Computed values

InB₄P₄Sb in #44
functional: HSE06
electronic density of states near the Fermi level (within about 0.2 eV): 0.030 states/eV per atom

Ga₄NP₂As in #121, +3.6% shear deformation between [110] and [001]
functional: PBEsol
remark: without LO-TO splitting
highest optical phonon frequency at Γ: 544 1/cm

LaGa₂Si₂ in #164
functional: HSEsol+SOC
theoretical VBM–CBM gap: 0.00 eV

AuCu₄Sb in #216
functional: PBEsol
compression modulus: 138 GPa

Li₄CuNBrCl in #44, +1% biaxial strain in (010), no Poisson relaxation
functional: r2SCAN
remark: without LO-TO splitting
highest optical phonon frequency at Γ: 722 1/cm

TiNbRu in #107
functional: HSE06
cell volume per atom: 15.6 Å³/atom

Be₃ZnS₂Se₂ in #160
functional: WC
remark: doubtful: it includes the strain energy of another functional's geometry
ΔH_f: -0.86 eV/atom

4H-Ag in P63/mmc, -1.2% uniaxial strain along [11-20]
functional: MACE-MPA-0 (machine-learned potential)
cell volume per atom: 18.0 Å³/atom
measured: unstrained Ag (P63/mmc): volume = 18.04 Å³/atom (diffraction)

Rb₂TlInO₄ in #10
functional: r2SCAN+D3(BJ)-ATM
ΔH_f: -1.47 eV/atom

BeZnSe₂ in #122, in the BeCdSe₂ lattice
functional: LDA
theoretical direct band gap: 1.933 eV

Rb2ZrCl2Br4 in C2/m, +2% uniaxial strain along [010]
functional: DD-RSH-CAM
theoretical VBM–CBM gap: 5.76 eV

PdAu₂Zn₂ in #166
functional: HSE06
ΔH_f: -0.39 eV/atom

TiNb3 in Immm
functional: HSE06
frequency of the lowest Γ-point optical mode (negative values denote imaginary frequencies): 117.8 1/cm

8H-SiC in P63mc, +3% uniaxial strain along [1-100], other dimensions held
functional: PBEsol
frequency of the lowest Γ-point optical mode (negative values denote imaginary frequencies): 107.7 1/cm
one-third of the trace of the high-frequency dielectric tensor: 7.256
directionally averaged long-wavelength refractive index: 2.694
measured: unstrained SiC (phase not stated): electronic permittivity = 6.52 (300 K), refractive index = 2.65 (visible)

L12 titanium trialuminide in #221, +1% biaxial strain in (001), no Poisson relaxation
functional: PBEsol
remark: without LO-TO splitting
highest optical phonon frequency at Γ: 342 1/cm

galena (PbS) in Fm-3m, -0.5% uniaxial strain along [110]
functional: MACE-MPA-0 (machine-learned potential)
remark: without LO-TO splitting
highest optical phonon frequency at Γ: 34 1/cm
measured: unstrained PbS (Fm-3m): highest zone-centre phonon = 65.04 cm⁻¹ (300 K, zone-centre TO phonon)

MgGa₂GeN₄ in #82
functional: PBEsol
ΔH_f: -0.63 eV/atom

BaPtZn₂ in #166
functional: MACE-MPA-0 (machine-learned potential)
frequency of the lowest Γ-point optical mode (negative values denote imaginary frequencies): 27.41 1/cm

CaPb2SnTe4 in P4/mmm, -2.4% biaxial strain in the (001) plane
functional: PBEsol
remark: without LO-TO splitting
highest optical phonon frequency at Γ: 180 1/cm

KRbNaBiF₆ in #216
functional: TM
direction-averaged hole mass m_h (harmonic mean): 5.219 m_0

MgTi2O4 in Fd-3m, +3% biaxial strain in the (110) plane
functional: GFN1-xTB (tight binding)
remark: without LO-TO splitting
highest optical phonon frequency at Γ: 531 1/cm

CuAgIn₂S₂Se₂ in #1
functional: LDA
ΔH_f: -0.45 eV/atom

Ni₂InF₈ in #12, in the Pd₂InF₈ lattice
functional: vdW-DF-cx
theoretical VBM–CBM gap: 0.00 eV

HfNiCuIn in #216
functional: PET-OMAD-S (machine-learned potential)
longitudinal wave speed c_L in a polycrystal: 4.340 km s⁻¹
polycrystalline shear wave velocity: 2.203 km s⁻¹
Debye temperature from elastic wave velocities: 296.2 K

CdSnSeTe in #160
functional: PET-OMAD-S (machine-learned potential)
elastic tensor component C11: 42.14 GPa
elastic tensor component C12: 23.51 GPa
elastic tensor component C13: 16.55 GPa
elastic tensor component C33: 42.95 GPa
elastic tensor component C44: -14.10 GPa

Hf₂Ti₂Ru in #166
functional: WC
electronic density of states near the Fermi level (within about 0.2 eV): 0.732 states/eV per atom

InAl4AsPSb3 in Cm
functional: PBEsol
remark: doubtful
direction-averaged hole mass m_h (harmonic mean): 0.180 m_0

2H-barium nickelate, uniaxial [0001] strain of -3%, laterally clamped
functional: PBEsol
remark: without LO-TO splitting
highest optical phonon frequency at Γ: 674 1/cm

ScNi3Al4 in Im-3m
functional: r2SCAN
remark: doubtful: it includes the strain energy of another functional's geometry
ΔH_f: -0.30 eV/atom

PbSnTeSe in P21/m, +1.2% shear strain between [100] and [010]
functional: PET-OMat-S (machine-learned potential)
ΔE vs. the undeformed cell: 0.351 meV/atom
shear stress: 0.284 GPa

IrPtCu in #129
functional: MACE-MPA-0 (machine-learned potential)
remark: without LO-TO splitting
highest optical phonon frequency at Γ: 227 1/cm

CsSnTlCl6 in P312
functional: PBEsol
cell volume per atom: 36.5 Å³/atom